Calculated properties

- Ni3Bi2Se2 (space group I213): r²SCAN unit cell dimension a 8.155 Å
- CaAlAsO (space group P63mc): r²SCAN unit cell dimension a 3.897 Å, unit-cell edge length c 11.28 Å
- Heusler-type trimanganese silicide, Bi substitutional on Si, dopant: Bi, 25%: r²SCAN (remark: doubtful: the cells may be in different spin or electronic states, so their differences needn't come from the stated change) unit cell dimension a 5.927 Å, avg. dopant–NN distance (8 neighbors) 2.680 Å, relative change in volume per atom 20.48 %
- beta-B3Si, Cr substitutional on B (site 2 of 4), 1 in every 24 substituted: r²SCAN unit cell dimension a 8.335 Å, unit-cell edge length b 12.86 Å, unit-cell edge length c 6.259 Å, avg. dopant–NN distance (6 neighbors) 2.137 Å, relative change in volume per atom 2.905 %
- Au2In (space group Cmc21), Ge substitutional on In, 1 in every 12 substituted: r²SCAN unit cell dimension a 3.877 Å, unit-cell edge length b 9.672 Å, unit-cell edge length c 6.365 Å, avg. dopant–NN distance (8 neighbors) 2.850 Å, relative change in volume per atom 1.360 %
- IrAl3 (space group Pnma): PBEsol unit cell dimension a 7.078 Å, unit-cell edge length b 7.633 Å, unit-cell edge length c 4.683 Å, D_calc 7.171 g/cc, ⟨d_NN⟩ 2.523 Å, minimum interatomic distance 2.519 Å
- zirconium disulfide (ZrS2) (space group P21/m): HSE06 unit cell dimension a 5.075 Å, unit-cell edge length b 3.840 Å, unit-cell edge length c 6.574 Å, D_calc 4.237 g/cc, ⟨d_NN⟩ 2.564 Å, conventional-cell β 108.1 ° [lab value: ZrS2 (C6 (CdI2 type), P-3m1): density 3.87 g/cm³ (298 K)]
- CsGeBiBr6 (space group P312), S substituting for Br, 1 in 18: PBEsol unit cell dimension a 7.200 Å, unit-cell edge length c 7.982 Å, avg. dopant–NN distance (2 neighbors) 2.427 Å, relative change in volume per atom -2.240 %
- Sc2NbSi2 (space group P4/mbm), W substituting for Nb, 1 in 6: r²SCAN unit cell dimension a 6.851 Å, unit-cell edge length c 3.792 Å, avg. dopant–NN distance (4 neighbors) 2.677 Å, relative change in volume per atom -0.835 %
- Sr2MnO3F (space group P4/nmm): r²SCAN (remark: not the ground state) unit cell dimension a 3.795 Å, unit-cell edge length c 13.43 Å, D_calc 5.105 g/cc, ⟨d_NN⟩ 2.175 Å, minimum interatomic distance 1.922 Å
- MgYCuP2 (space group P3m1), Ag substitutional on Mg, 1 in every 9 substituted: r²SCAN unit cell dimension a 4.003 Å, unit-cell edge length c 6.843 Å, avg. dopant–NN distance (4 neighbors) 2.553 Å, relative change in volume per atom 0.509 %
- MgSnGe2O7 (space group C2), S substitutional on O (site 3 of 4), dopant: S, 7.14%: HSE06 (remark: doubtful: the cell's symmetry or starting geometry may have kept it from a lower structure) unit cell dimension a 6.878 Å, unit-cell edge length b 8.531 Å, unit-cell edge length c 4.938 Å, avg. dopant–NN distance (2 neighbors) 2.187 Å, relative change in volume per atom 4.325 %
- Pd25Ge9 (space group P-3), Al substitutional on Ge (8-fold site), 1 in every 9 substituted: r²SCAN unit cell dimension a 7.394 Å, unit-cell edge length c 10.65 Å, avg. dopant–NN distance (8 neighbors) 2.544 Å, relative change in volume per atom -0.290 %
- LaRh2NiB (space group P2/m): r²SCAN unit cell dimension a 4.081 Å, unit-cell edge length b 4.262 Å, unit-cell edge length c 4.263 Å
- AgBF5 (space group P4/n): r²SCAN unit cell dimension a 6.604 Å, unit-cell edge length c 4.026 Å, D_calc 4.041 g/cc, ⟨d_NN⟩ 1.581 Å, mean Ag–neighbor distance (2 nearest neighbors) 2.013 Å [lab value: a = 6.699, c = 4.012 Å (diffraction)]
- Ca2SnTe3 (space group Immm): PBEsol unit cell dimension a 4.456 Å, unit-cell edge length b 6.301 Å, unit-cell edge length c 13.44 Å
- ordered Hf0.2Zr0.8Se1.4Te0.6 (space group P3m1): r²SCAN+D3(BJ) unit cell dimension a 3.829 Å, unit-cell edge length c 31.96 Å
- In6As5Sb (space group P-1), Ge substituting for As (site 2 of 3), 1 in 10: r²SCAN unit cell dimension a 4.046 Å, unit-cell edge length b 7.074 Å, unit-cell edge length c 10.78 Å, avg. dopant–NN distance (6 neighbors) 2.860 Å, relative change in volume per atom 0.200 %
- Si2CN4 (space group Aea2), Rh substitutional on Si, dopant: Rh, 12.5%: HSE06 (remark: doubtful: the cells may differ in a second way, such as a distortion that only some of them made, so their differences needn't come from the stated change) unit cell dimension a 5.521 Å, unit-cell edge length b 13.69 Å, unit-cell edge length c 4.882 Å, avg. dopant–NN distance (4 neighbors) 1.958 Å, relative change in volume per atom -1.317 %
- Hf2RuAl3 (space group R-3m): r²SCAN unit cell dimension a 5.223 Å, unit-cell edge length c 12.70 Å
- CuCd6InO8 (space group P-42m), Zn substitutional on Cd (site 3 of 3), 1 in every 12 substituted: r²SCAN unit cell dimension a 5.121 Å, unit-cell edge length c 9.277 Å, avg. dopant–NN distance (4 neighbors) 1.981 Å, relative change in volume per atom -2.193 %
- La4NS3Cl3 (space group P63mc), Ge substituting for N, 1 in 4: r²SCAN unit cell dimension a 9.558 Å, unit-cell edge length c 7.132 Å, avg. dopant–NN distance (4 neighbors) 2.716 Å, relative change in volume per atom 3.661 %
- cubic antiperovskite Ba3SnO, S substitutional on Sn, 1 in every 7 substituted: r²SCAN unit cell dimension a 5.442 Å, avg. dopant–NN distance (12 neighbors) 3.897 Å, relative change in volume per atom -1.439 %
- MnPd5As (space group P4/mmm), Ge substituting for As, 1 in 4: r²SCAN unit cell dimension a 3.961 Å, unit-cell edge length c 6.939 Å, avg. dopant–NN distance (8 neighbors) 2.492 Å, relative change in volume per atom -0.128 %
- SrNi3Al2 (space group P6/mmm), In substituting for Al, 1 in 12: r²SCAN unit cell dimension a 5.422 Å, unit-cell edge length c 3.769 Å, avg. dopant–NN distance (6 neighbors) 2.550 Å, relative change in volume per atom 1.531 %
- ordered Mg0.125Cd0.5Hg0.375S (space group P3m1), Zn substitutional on Hg (site 3 of 3), 1 in every 9 substituted: r²SCAN unit cell dimension a 4.141 Å, unit-cell edge length c 26.94 Å, avg. dopant–NN distance (4 neighbors) 2.361 Å, relative change in volume per atom -1.189 %
- MgAl6HfN8 (space group C2/m), O substituting for N (site 2 of 4), 1 in 16: r²SCAN unit cell dimension a 19.33 Å, unit-cell edge length b 2.916 Å, unit-cell edge length c 5.071 Å, avg. dopant–NN distance (6 neighbors) 2.122 Å, relative change in volume per atom -0.066 %
- In2SnS (space group I-42d): r²SCAN unit cell dimension a 6.240 Å, unit-cell edge length c 12.77 Å
- alpha-OsP4 (space group P21/c), Ru substituting for Os, 1 in 6: r²SCAN unit cell dimension a 4.707 Å, unit-cell edge length b 4.694 Å, unit-cell edge length c 7.123 Å, avg. dopant–NN distance (6 neighbors) 2.395 Å, relative change in volume per atom -0.021 %
- scheelite-type SrMoO4 (space group I41/a), Y substituting for Mo, 12.5% Y: HSE06 unit cell dimension a 5.485 Å, unit-cell edge length c 12.04 Å, avg. dopant–NN distance (4 neighbors) 2.131 Å, relative change in volume per atom 2.203 %
- Cs2KI3 (space group P-3m1): HSE06 unit cell dimension a 5.354 Å, unit-cell edge length c 13.22 Å, D_calc 3.470 g/cc, ⟨d_NN⟩ 3.760 Å, minimum interatomic distance 3.644 Å
- delafossite PdCoO2 (space group R-3m): PBEsol unit cell dimension a 2.815 Å, unit-cell edge length c 17.69 Å, D_calc 8.099 g/cc, ⟨d_NN⟩ 1.912 Å, minimum interatomic distance 1.884 Å [lab value: a = 2.83, c = 17.73 Å (3R delafossite, 300 K)]